Computed values

1. KInCl3 (R3), +0.5% biaxial strain in the (0001) plane: GGA-PBEsol (remark: without LO-TO splitting) highest zone-center phonon 248 cm-1
2. Cs2RbInF4 (P2/m): r²SCAN (remark: without LO-TO splitting) highest zone-center phonon 230 cm-1
3. Al2InGaAsSb3 (Amm2), on the lattice of Al2InGaPSb3: vdW-DF2 (remark: without LO-TO splitting) highest zone-center phonon 296 cm-1
4. ZnHfSb (P4/nmm): PET-OMat-S (machine-learned potential) (remark: without LO-TO splitting) highest zone-center phonon 183 cm-1
5. NbWSSe3 (P3m1), at 4 GPa: r2SCAN+D3(BJ) (remark: without LO-TO splitting) highest zone-center phonon 415 cm-1
6. Ti2CuAg3 (P-6m2), +1.5% biaxial strain in the (11-20) plane, other dimensions held: SevenNet-l3i5 (machine-learned potential) (remark: without LO-TO splitting) highest zone-center phonon 194 cm-1
7. Mg2SSe (R-3m): r²SCAN (remark: without LO-TO splitting) highest zone-center phonon 351 cm-1
8. NaAlSiSe4 (I-4), on the lattice of AgAlSiSe4: HSE12 (remark: without LO-TO splitting) highest zone-center phonon 448 cm-1
9. Zr3SeS (Cmcm): GGA-PBEsol (remark: without LO-TO splitting) highest zone-center phonon 293 cm-1
10. PtSi (platinum monosilicide) (Pm-3m): PET-MAD-S 1.6 (machine-learned potential) (remark: without LO-TO splitting) highest zone-center phonon 116 cm-1
11. NaGdSe2 (R-3m), -2.4% biaxial strain in the (0001) plane: HSE (remark: without LO-TO splitting) highest zone-center phonon 195 cm-1
12. TiCo2ZnGe2 (P-3m1): MACE-MPA-0 (machine-learned potential) (remark: without LO-TO splitting) highest zone-center phonon 259 cm-1
13. NaGaSnO4 (I-4): MACE-MPA-0 (machine-learned potential) (remark: without LO-TO splitting) highest zone-center phonon 698 cm-1
14. Ge4S2SeTe (Cm), at 1 GPa: r²SCAN (remark: without LO-TO splitting) highest zone-center phonon 274 cm-1
15. TaW2Mo (Immm), at 4 GPa: EAM (force field) (remark: without LO-TO splitting) highest zone-center phonon 245 cm-1
16. MnP-type platinum monogermanide (Pnma), -0.75% biaxial strain in the (100) plane: GGA-PBEsol (remark: without LO-TO splitting) highest zone-center phonon 253 cm-1
17. zinc-blende beryllium sulphide (F-43m): sX-LDA (remark: without LO-TO splitting) highest zone-center phonon 594 cm-1
18. halite (table salt), +1.6% biaxial strain in the (110) plane: GGA-PBEsol (remark: without LO-TO splitting) highest zone-center phonon 166 cm-1 [measured: NaCl (Fm-3m): highest zone-centre phonon 164 cm⁻¹ (film, far-infrared transmission)]
19. Ti3Mo3Ge2Si (P-62m): DFT-LDA (remark: without LO-TO splitting) highest zone-center phonon 466 cm-1
20. Pb4Se2STe (Cm), -1% uniaxial strain along [001]: r²SCAN (remark: without LO-TO splitting) highest zone-center phonon 171 cm-1
21. Ag2Al2S2TeSe (P1): r²SCAN (remark: without LO-TO splitting) highest zone-center phonon 426 cm-1
22. MgGdPtGe2 (I-4m2): r²SCAN (remark: without LO-TO splitting) highest zone-center phonon 313 cm-1
23. BaIrCuZn (R3m): r²SCAN (remark: without LO-TO splitting) highest zone-center phonon 227 cm-1
24. CaRu2Sb2 (I4/mmm), on the lattice of LaRu2Sb2: r²SCAN (remark: without LO-TO splitting) highest zone-center phonon 247 cm-1